DFT results

[PBE] Tl3Ag5Te4 in Pm: volume = 29 Å^3/atom
[r2SCAN+U] TiF2 in P42/mnm: volume = 13 Å^3/atom; vs expt.: TiF2 (Fm-3m): volume 11.42 Å³/atom (diffraction)
[r2SCAN] H5 Mg1 Ni2 in #65: volume = 7 Å^3/atom
[r2SCAN] Ag3 O3 Tl1 in #160: volume = 17 Å^3/atom
[PBE] MoIr3 in Pm-3m: volume = 15 Å^3/atom; vs expt.: MoIr3 (P63/mmc): volume 14.29 Å³/atom (diffraction)
[r2SCAN] ThRhAl in Pnma: volume = 21 Å^3/atom
[r2SCAN+rVV10] Au2 I3 Li1 in #12: volume = 33 Å^3/atom
[PBE] TlIO3 in R3m: volume = 20 Å^3/atom
[r2SCAN] Al1 Cl6 K1 Pd1 in #11: volume = 33 Å^3/atom
[r2SCAN] Cd3 I3 P1 in #6: volume = 37 Å^3/atom
[PBE] Mn1 Na2 S2 in #72: volume = 21 Å^3/atom
[optB86b-vdW] Tl2PdSe2 in Pbam: volume = 26 Å^3/atom
[r2SCAN] Ag4SiO4 (silver orthosilicate) in #86: volume = 15 Å^3/atom; vs expt.: volume 14.75 Å³/atom (diffraction)
[r2SCAN] LuNi2B2C (lutetium nickel borocarbide) in #139: volume = 10 Å^3/atom
[r2SCAN+rVV10] Hf1 I6 Tl2 in #147: volume = 40 Å^3/atom
[r2SCAN] chalcopyrite AgAlSe2 in I-42d: volume = 25 Å^3/atom; vs expt.: volume 23.83 Å³/atom (diffraction)